When ZnTe (F-43m) is measured, the shear modulus is 23.4 GPa, the Young's modulus is 61.1 GPa, the C11 is 71.3 GPa (cubic), the C12 is 41 GPa (sphalerite, single crystal) and the C44 is 31.2 GPa (300 K). Within PBE, zinc-blende ZnTe is found to have an isotropic shear modulus μ (Hill approximation) of 22.43 GPa, a Young's modulus (Voigt–Reuss–Hill average) of 57.47 GPa, a C11 of 63.54 GPa, a C12 of 33.81 GPa and a C44 of 29.56 GPa.